{"formula": "Br3 Li6 N1", "sg": "Fm-3m, no. 225", "xc": "r²SCAN", "theoretical direct band gap [eV]": 2.92}
{"formula": "Li5 Mn3 Sb4", "sg": "P-43m, no. 215", "xc": "r²SCAN", "ρ [g/cm3]": 4.21, "formation energy with respect to competing phases [meV per atom]": 45, "E_coh per atom [eV per atom]": 2.81, "DOS at the Fermi level [per eV per atom]": 0.19}
{"formula": "Rb2PdS6", "sg": "I4/m", "xc": "HSE", "theoretical direct band gap [eV]": 2.32}
{"formula": "Fe2 O6 U1", "sg": "C2/m, no. 12", "xc": "r²SCAN", "theoretical bandgap energy [eV]": 1.10}
{"formula": "potassium metagallate (KGaO2)", "sg": "P2_12_12_1, no. 19", "xc": "PBEsol, at 300 K with vibrations", "PBEsol volume at room temperature including vibrational effects [Å3/atom]": 15.23, "expt.": "KGaO2 (Pbca): volume = 15.07 Å³/atom (diffraction)"}
{"formula": "magnesium aluminium hydride (MgAl2H8)", "sg": "C2, no. 5", "case": "non-spin-polarized", "xc": "vdW-DF-cx", "theoretical bandgap energy [eV]": 3.34}
{"formula": "Co1 Ni4 Si1", "sg": "Amm2, no. 38", "xc": "r²SCAN", "total magnetic moment per atom [μB/atom]": 0.53}
{"formula": "CdS2O7", "sg": "P21", "xc": "r²SCAN with spin-orbit coupling", "spin splitting at the top of the valence band with the r2SCAN meta-GGA [meV]": 1, "r2SCAN-calculated Rashba SOC parameter α of the VB edge [eV Å]": 0.03, "spin splitting at the bottom of the conduction band with the r2SCAN meta-GGA [meV]": 0.000, "Rashba parameter at the conduction band minimum (r2SCAN) [eV Å]": 0.00, "valley splitting Δv of the valence band edge at the r²SCAN level [meV]": 0.000}
{"formula": "Ag1 Sc1 Se2", "sg": "R-3m, no. 166", "case": "non-spin-polarized", "xc": "r²SCAN+rVV10", "theoretical direct band gap [eV]": 1.45}
{"formula": "Cr2 Lu2 O7", "sg": "I4_1/a, no. 88", "xc": "r²SCAN+U", "theoretical direct band gap [eV]": 0.60}
{"formula": "F7 Pb1 Ta1", "sg": "P2_1/m, no. 11", "xc": "r²SCAN", "total magnetic moment per atom [μB/atom]": 0.00}
{"formula": "As1 F4 Fe2 La1", "sg": "C2, no. 5", "xc": "r²SCAN+U", "ρ [g/cm3]": 4.35, "formation energy with respect to competing phases [meV per atom]": 205}